{"formula": "MgZn2O3", "sg": "P-3m1", "xc": "r2SCAN+rVV10", "remark": "doubtful: it includes the strain energy of another functional's geometry", "total energy with respect to the P2/m-ordered phase [meV/atom]": 1.527}
{"formula": "monoclinic In4 O8 Si1", "sg": "C2/m", "xc": "r2SCAN", "theoretical bandgap energy [eV]": 1.7}
{"formula": "hexagonal Mo1 N1", "sg": "P63/mmc", "case": "-0.8% equibiaxial strain in (0001)", "xc": "PBE", "lattice constant a [Å]": 2.835, "cell parameter along the c axis [Å]": 11.44, "mass density [g cm⁻³]": 9.171, "average nearest-neighbor distance ⟨dNN⟩ [Å]": 2.158, "minimum distance from N to its nearest neighbors [Å]": 2.142, "longest center-to-vertex distance in the N coordination polyhedron [Å]": 2.206, "measured": "unstrained Mo1 N1 (hexagonal): density = 9.2 g/cm³ (298 K)"}
{"formula": "SnSeTe", "sg": "P-6m2", "xc": "PBEsol", "remark": "doubtful: it includes the strain energy of another functional's geometry", "formation energy per atom [eV per atom]": -0.1}
{"formula": "tetragonal Al2 Co1 Cu1", "sg": "P4/mmm", "case": "+2.4% uniaxial deformation along [110], cell otherwise fixed", "xc": "LDA", "remark": "without LO-TO splitting", "top zone-centre optical mode [cm^-1]": 373}
{"formula": "HfO2", "sg": "Pca21", "xc": "PBE+D3(BJ)", "theoretical bandgap energy [eV]": 4.4, "measured": "HfO2 (amorphous): band gap = 5.7 eV (electron energy loss spectroscopy)"}
{"formula": "orthorhombic O5 Ta2", "sg": "Cmmm", "case": "-1% equibiaxial strain in (001)", "xc": "mBJ", "remark": "doubtful", "hole eff. mass (directional harmonic avg.) [mₑ]": 2.886}
{"formula": "orthorhombic Ag2 Li3 Mg3", "sg": "Amm2", "xc": "PBEsol", "longest center-to-vertex distance in the Mg coordination polyhedron [Å]": 3.067}
{"formula": "γ-TiAl", "xc": "MS2", "remark": "without LO-TO splitting", "top zone-centre optical mode [cm^-1]": 307}
{"formula": "rhombohedral Bi6 Li1 Se8", "sg": "R-3", "xc": "PBEsol", "volume [Å³/atom]": 27}
{"formula": "hexagonal In2 Mg1 O6 Sn1", "sg": "P-6m2", "xc": "PBEsol", "theoretical bandgap energy [eV]": 0.0}
{"formula": "rhombohedral BaTiO3", "case": "-1.2% equibiaxial strain in (0001)", "xc": "PET-OMat-S+D3(BJ) (machine-learned potential)", "lowest zone-center optical phonon frequency (negative if imaginary) [cm^-1]": 169.3}
{"formula": "orthorhombic Fe2 Ni3 Pt3", "sg": "Cmmm", "xc": "EAM (force field)", "lowest zone-center optical phonon frequency (negative if imaginary) [cm^-1]": 69.92}
{"formula": "tetragonal ordered Mg0.5Zn0.5Cl2", "sg": "P-4m2", "case": "uniaxial strain ε = -2% along [110]", "xc": "LDA", "theoretical Eg^dir [eV]": 3.859}
{"formula": "orthorhombic B8 Os1 Rh3", "sg": "Amm2", "case": "-0.8% equibiaxial strain in (001)", "xc": "LDA", "DOS within ~0.4 eV of EF [states/eV per atom]": 0.411, "strain energy [meV/atom]": 2.134, "average in-plane stress (tensile positive) [GPa]": -4.919}
{"formula": "SbSeI", "sg": "Pnma", "xc": "PET-OMAD-S+D3(BJ) (machine-learned potential)", "volume [Å³/atom]": 28, "measured": "volume = 31.15 Å³/atom (diffraction)"}
{"formula": "orthorhombic Si4 Ti1 W1", "sg": "F222", "xc": "MACE-MPA-0 (machine-learned potential)", "G_Hill [GPa]": 143.9, "Hill Young's modulus EH [GPa]": 353.0, "ν (Hill average)": 0.226, "longitudinal sound velocity vl (polycrystalline) [km s⁻¹]": 7.644, "polycrystalline transverse sound velocity [km s⁻¹]": 4.546, "elastic Debye temperature θD [K]": 626.7}
{"formula": "tetragonal Cs3 F5 Ni1", "sg": "P4/mbm", "xc": "PBE", "theoretical bandgap energy [eV]": 1.3}
{"formula": "Ge1 Se1", "case": "two-dimensional crystal, biaxially strained in plane by +1.5%", "xc": "PET-OMat-S (machine-learned potential)", "lowest zone-center optical phonon frequency (negative if imaginary) [cm^-1]": 69.04}
{"formula": "Al2PAs", "sg": "R3m", "case": "+4.5% biaxial strain in the (0001) plane", "xc": "PBEsol", "lattice constant a [Å]": 4.119, "cell parameter along the c axis [Å]": 18.88, "mass density [g cm⁻³]": 2.872, "average nearest-neighbor distance ⟨dNN⟩ [Å]": 2.418, "minimum distance from Al to its nearest neighbors [Å]": 2.374, "longest center-to-vertex distance in the Al coordination polyhedron [Å]": 2.502}
{"formula": "rhombohedral Al3 Ni1", "sg": "R-3m", "case": "+0.75% equibiaxial strain in (0001)", "xc": "PBEsol", "εzz (z normal to the (0001) plane) [%]": -0.592}
{"formula": "tetragonal O3 Sn2 Zn1", "sg": "P4/nmm", "case": "under 1 GPa", "xc": "r2SCAN+D3(BJ)", "volume change [%]": -2.264}
{"formula": "monoclinic Na1 Ni1 Se2", "sg": "C2/c", "case": "-1% equibiaxial strain in (001)", "xc": "PBEsol", "DOS within ~0.2 eV of EF [states/eV per atom]": 0.631, "strain energy [meV/atom]": 0.879, "average in-plane stress (tensile positive) [GPa]": -0.691}
{"formula": "B1 SrS", "xc": "PBEsol", "volume [Å³/atom]": 27, "measured": "volume = 27.26 Å³/atom (diffraction)"}
{"formula": "rutile (TiO2)", "case": "uniaxial strain ε = -0.8% along [001]", "xc": "PBE+D3(BJ)-ATM", "volume [Å³/atom]": 10, "measured": "unstrained TiO2 (P42/mnm): volume = 10.39 Å³/atom (diffraction)"}
{"formula": "monoclinic ordered ZnGa0.5Al1.5O4", "sg": "Cm", "case": "+1.5% equibiaxial strain in (001)", "xc": "PBE", "strain energy [meV/atom]": 3.235, "average in-plane stress (tensile positive) [GPa]": 3.498}
{"formula": "orthorhombic As1 Ca3 Sb1", "sg": "Pmm2", "case": "+1% equibiaxial strain in (001)", "xc": "PET-OMAD-S (machine-learned potential)", "strain energy [meV/atom]": 1.382, "average in-plane stress (tensile positive) [GPa]": 0.622}
{"formula": "tetragonal ordered Ba0.5Sr0.5ZrO3", "sg": "P4/mmm", "case": "+2.4% equibiaxial strain in (001)", "xc": "PET-OMAD-S (machine-learned potential)", "strain energy [meV/atom]": 16.86, "average in-plane stress (tensile positive) [GPa]": 7.454}
{"formula": "2H-GaAs", "xc": "LDA", "formation energy per atom [eV per atom]": -0.3, "measured": "GaAs (F-43m): formation enthalpy = -17 kcal/mol (298 K)"}
{"formula": "L12 Cu3Ag", "case": "-1% equibiaxial strain in (001)", "xc": "LDA", "DOS within ~0.2 eV of EF [states/eV per atom]": 0.278}
{"formula": "hcp Ir", "sg": "P63/mmc", "case": "-2% equibiaxial strain in (0001)", "xc": "PBEsol", "DOS within ~0.2 eV of EF [states/eV per atom]": 1.085, "strain energy [meV/atom]": 25.63, "average in-plane stress (tensile positive) [GPa]": -15.02}
{"formula": "monoclinic C1 Mn1 Na3 O7 P1", "sg": "P21/m", "case": "+1.6% uniaxial deformation along [010], cell otherwise fixed", "xc": "PBEsol", "average nearest-neighbor distance ⟨dNN⟩ [Å]": 1.699, "minimum distance from Mn to its nearest neighbors [Å]": 2.069, "longest center-to-vertex distance in the Mn coordination polyhedron [Å]": 2.352}